Compound, Space group, Case, Theory, Remark, Result, measured
LaScAl2O6, P4/mmm, at 10 GPa, DFT (PBE), -, relative volume change -4.515 %, -
WMoO6, P4/mmm, -, PET-OMAD-S (machine-learned potential), -, V/N 14 Å3/atom, -
Ti2Ta3C5, C2/m, -, LDA (VWN), -, average DOS within approximately ±0.2 eV of the Fermi level 0.310 states/eV per atom, -
HfN (hafnium mononitride), P63mc, -, r2SCAN+rVV10, -, computed band gap 0.0 eV, "HfN (Fm-3m): band gap 0 eV (a metal, no gap)"
Cs2PdI6, Fm-3m, "+2% uniaxial strain along [110], other dimensions held", MACE-MPA-0 (machine-learned potential), without LO-TO splitting, highest phonon wavenumber at q = 0 (without LO–TO splitting) 183 1/cm, -
GaB5N5P, Cm, -, GFN1-xTB (tight binding), without LO-TO splitting, highest phonon wavenumber at q = 0 (without LO–TO splitting) 1327 1/cm, -
CaSrTi2O6, P4mm, -, HSE06 hybrid DFT, -, computed minimum vertical band gap 3.912 eV, -
WTiSi2, Pmc21, -2% uniaxial strain along [001], DFT (PBEsol), -, computed band gap 0.0 eV, -
Ba2LiOsO6, Fm-3m, +1.5% biaxial strain in the (111) plane, PW91, -, average DOS within approximately ±0.2 eV of the Fermi level 0.527 states/eV per atom, -
RhCo3, Cmc21, -, DFT (PBE), -, average DOS within approximately ±0.2 eV of the Fermi level 1.000 states/eV per atom; spin polarisation in the vicinity of the Fermi level -45.47 %; maximum local spin moment 1.800 μ_B, -
ordered PbS0.5Se0.5, R-3m, +3% biaxial strain in the (11-20) plane, DFT (PBE), -, V/N 30 Å3/atom, -
GaAlO3, R3c, at 2.5 GPa, DFT (PBEsol), -, V/N 9 Å3/atom, -
HfV2O7 (hafnium vanadate), Pa-3, +1.6% biaxial strain in the (111) plane, DFT (PBEsol), -, V/N 18 Å3/atom, unstrained HfV2O7 (Pa-3): volume 16.77 Å³/atom (diffraction)
orthorhombic diruthenium trisilicide, -, +5.4% shear strain between [001] and [100], DFT (PBEsol), -, harmonic average of the effective mass of holes over crystal directions 0.280 m0; E_strained − E_unstrained 13.09 meV/atom; shear stress 5.631 GPa, "unstrained Ru2Si3 (orthorhombic, Pbcn): hole mass 7.5 m_e (Hall mobility and Seebeck)"
NaBr, Fm-3m, on the lattice of AgBr, r2SCAN+D3(BJ), -, computed band gap 5.4 eV, "unstrained NaBr (NaCl structure, Fm-3m): band gap 7.5 eV (approximate value)"
NbRuCoAl, P4mm, -, SevenNet-0 (machine-learned potential), doubtful: it relaxed to a cell whose proportions differ from the given one's by over 8%, V/N 14 Å3/atom, -
L12 Pd3Fe, Pm-3m, -, r2SCAN meta-GGA, -, "C44 95.93 GPa; maximum local spin moment 3.474 μ_B; Hill-averaged Poisson ratio 0.334; longitudinal sound velocity vl (polycrystalline) 5.112 km/s; speed of sound (shear waves, polycrystal) 2.552 km/s; ΘD (elastic) 349.5 K", "C44 90 GPa (L12 ordered (Cu3Au type), 80 K), ordered moment 3.1 μB (Cu3Au type, for Fe, atomically ordered, neutron diffraction)"
CuNbO3, R-3c, at 6 GPa, PET-OMat-S (machine-learned potential), -, V/N 11 Å3/atom, CuNbO3 (C2/m) at ambient pressure: volume 13.54 Å³/atom (diffraction)
LaVO2S, P4/mmm, -, DFT (PBEsol), -, V/N 14 Å3/atom, -
LiScF4, R-3m, +1.5% shear strain between [0001] and [1-100], DFT (PBEsol), -, E_strained − E_unstrained 0.190 meV/atom; shear stress 0.546 GPa, -
LaRu2Ge2, I4/mmm, -2% biaxial strain in the (110) plane, MACE-MPA-0 (machine-learned potential), without LO-TO splitting, highest phonon wavenumber at q = 0 (without LO–TO splitting) 268 1/cm, -
W2MoO9, Cmmm, -4.5% biaxial strain in the (010) plane, r2SCAN meta-GGA, doubtful, effective mass of electrons 0.24 m0, -
perovskite barium tin oxide, -, -, HSE06 hybrid DFT, -, computed band gap 2.1 eV, band gap 3.1 eV (perovskite)
ZrSn2SSe5, P3m1, -, DFT-LDA, -, computed band gap 0.3 eV, -
Fe2Pt3Ni3, Cmmm, -3% uniaxial strain along [010], DFT (PBE), -, lattice constant a 7.670 Å; unit-cell edge length b 7.379 Å; unit-cell parameter c 3.691 Å; mass per unit volume 13.88 g/cm^3; avg. NN distance rNN 2.585 Å; minimum distance from Pt to its nearest neighbors 2.610 Å, -
VWS2Se2, P-6m2, at 2 GPa, PBE+D3(BJ), -, net magnetization 0.1 μ_B/atom, -
ordered ZnS0.5Se0.5, Pmn21, -, r2SCAN meta-GGA, -, V/N 21 Å3/atom, -
B6PSb5, P3m1, -, DFT (PBE), -, harmonic average of the effective mass of holes over crystal directions 0.225 m0, -
ordered Mg0.5Zn0.5O, P4/mmm, +1.5% uniaxial strain along [110], HSE06@PBE, -, computed band gap 3.4 eV, "Mg0.5Zn0.5O (alloy): band gap 4.5 eV (film, metastable solid solution)"
Ti3TaSi8, Cm, -, DFT (PBE), -, V/N 15 Å3/atom, -
ST12 germanium, -, -, PW91, -, ΘD (elastic) 320.8 K, Ge (Fd-3m): Debye temperature 374 K (compiled low-temperature limit)
Janus SnSSe, P3m1, -, DFT-LDA, -, V/N 23 Å3/atom, -